Simulation summary

Q: What does Boltzmann equation in PET-MAD, on a structure that the potential relaxed and DFT didn't give for K2Cu3InSe4 (potassium copper indium selenide) in Pmc2_1 (temperature: 300)?
A: The mean relative phonon linewidth at 300 K (BTE, machine-learning potential) is 16.7 %.

Task: estimate the DFT (r2SCAN) result for Mn2Pd4As in I4/mmm.
Answer: current spin polarization P (majority minus minority) 0.0 %, ω_p,min over all directions 2.52 eV, maximum directional plasma frequency ω_p,max 3.63 eV, bulk resistivity times mean free path, ρ_0λ 26.4 10⁻¹⁶ Ω m², ρλ figure of merit along the optimum axis 22.2 10⁻¹⁶ Ω m² and product of bulk resistivity and mean free path along the least favourable axis 42.4 10⁻¹⁶ Ω m²

Task: estimate the DFT (r2SCAN) result for intermetallic Li3RhAl2 in P3m1.
Answer: mean atomic volume 13.8 Å^3/atom

Q: What does r²SCAN+rVV10 give for rock-salt PbSe?
A: The mean atomic volume is 28.9 Å^3/atom.
In the lab, it shows a volume of 28.45 Å³/atom (120 K, diffraction).

Q: What does r²SCAN, from the Fermi surface give for SrPtN in P4/mmm?
A: The mean intraband plasma frequency is 5.39 eV.

Task: estimate the DFT (r2SCAN) result for Rb2KLuF6 in P21/c.
Answer: ρ 4.28 g/cc, energy relative to competing phases -5 meV atom⁻¹ and cohesive energy of the solid 4.76 eV atom⁻¹

Task: estimate the DFT (r2SCAN) result for trigonal Ga2FeS4.
Answer: ρ 3.73 g/cc, energy relative to competing phases 22 meV atom⁻¹ and cohesive energy of the solid 3.89 eV atom⁻¹

Task: estimate the DFT (r2SCAN) result for Dy3BiGe3S12 in R3c.
Answer: formation enthalpy -1.17 eV atom⁻¹

Q: What does DFT (r2SCAN) give for intermetallic CaY3Pd4 in Im-3m?
A: The energy width of the hyperbolic regime is 0.00 eV, the metric chroma (C*) is 19, the lightness in CIE L*a*b* colour space is 78, the a* is 5, the CIE b* is 18 and the smallest eigenvalue of the plasma frequency tensor is 5.98 eV.

Task: estimate the DFT (r2SCAN) result for TaRh2B2 (tantalum rhodium boride) in Imm2.
Answer: calculated band gap 0.00 eV

Task: estimate the r²SCAN, from the optical spectrum result for ordered LiMgHg0.5Cd2.5 in Amm2.
Answer: ħω_p (Drude) 6.20 eV

Task: estimate the anisotropic Eliashberg theory in PBEsol result for HfZrCu in Ima2.
Answer: superconducting transition temperature from anisotropic Eliashberg theory 11.8 K